Simulation summary

Mg3ZnGe4O12 (#5) by PBEsol => εs 9
InAl2GaAs2Sb2 (Pm), +1.5% biaxial strain in the (010) plane, other dimensions held by r2SCAN => E_strained − E_unstrained 5.452 meV/atom, mean in-plane stress (negative in compression) 2.065 GPa
CdCN2 (#166), +0.5% isotropic strain within the (0001) plane by r2SCAN => lattice parameter a 3.565 Å, lattice constant c 14.50 Å, mass density 4.756 g/cm³, mean nearest-neighbour distance 1.515 Å, shortest N–X distance (X in the first shell) 1.228 Å, longest N–neighbour distance in the first coordination sphere 1.228 Å [measured: unstrained CdCN2 (R-3m): a = 3.532, c = 14.555 Å (diffraction)]
Cd2SSe (#160), -1.5% isotropic strain within the (0001) plane by r2SCAN => V/N 27 Å^3/atom
ZnSiN2 (#166), +0.5% strain applied along the [11-20] axis by PET-OMat-S+D3(BJ) (machine-learned potential) => V/N 9 Å^3/atom
Zn2ScIn3O8 (#166) by PBEsol => V/N 12 Å^3/atom
NbRh2Sn (#139) by PET-OMat-S (machine-learned potential) => maximum zone-centre vibrational frequency of the computational cell 237.2 cm-1
Sc3GeSe2 (#71), -1.5% strain applied along the [100] axis by r2SCAN (remark: without LO-TO splitting) => highest phonon wavenumber at q = 0 (without LO–TO splitting) 263 cm-1
MnC2N2SeS (#8) by rVV10 (remark: not the ground state) => total magnetic moment per atom 0.7 Bohr magnetons per atom
Ga2AlN2Sb (Cm) by r2SCAN => lowest zone-center optical phonon frequency (negative if imaginary) 83.74 cm-1
Ba2CaSeO6 (#225) by PBE0 => maximum zone-centre vibrational frequency of the computational cell 741.3 cm-1, formation energy referenced to the R-3 phases of Ba3SeO6 and Ca3SeO6 -102.3 meV/atom
Fr2Na3I2Cl3 (#8) by optB86b-vdW => calculated E_gap 3.5 eV
ZrTaRu2 (#123) by HSE06 => bulk modulus K 225 GPa
La3P2Se (Immm) by MACE-MPA-0 (machine-learned potential) (remark: without LO-TO splitting) => highest phonon wavenumber at q = 0 (without LO–TO splitting) 239 cm-1
GdSnS (#129) by MACE-MPA-0 (machine-learned potential) (remark: without LO-TO splitting) => highest phonon wavenumber at q = 0 (without LO–TO splitting) 308 cm-1
LaNiAs (#194) by PBEsol => V/N 20 Å^3/atom
perovskite LaYO3, P = 3 GPa by B3LYP => calculated minimum vertical band gap 6.669 eV
HfZr2Co6Sn3 (#71) by PET-OMat-S (machine-learned potential) => bulk modulus K 145 GPa
MgLuAlO4 (#74), +2% strain applied along the [010] axis by r2SCAN50 => calculated E_gap 8.3 eV
ZrS2 (#166) by rVV10 => V/N 24 Å^3/atom
HfB (#63) by HSEsol+SOC => density of electronic states g(E) within roughly 0.2 eV on either side of the Fermi level 0.323 states/eV per atom, average Fermi velocity 6.527 10⁵ m/s
MgCd3STe3 (#38) by r2SCAN => enthalpy of formation -0.7 eV atom⁻¹
Ca2Cu2PAs (#187), -1.6% strain applied along the [1-100] axis by MACE-MPA-0 (machine-learned potential) => lowest zone-center optical phonon frequency (negative if imaginary) 82.10 cm-1
W2Nb2Si7Ge (#107) by r2SCAN+SOC => density of electronic states g(E) within roughly 0.4 eV on either side of the Fermi level 0.228 states/eV per atom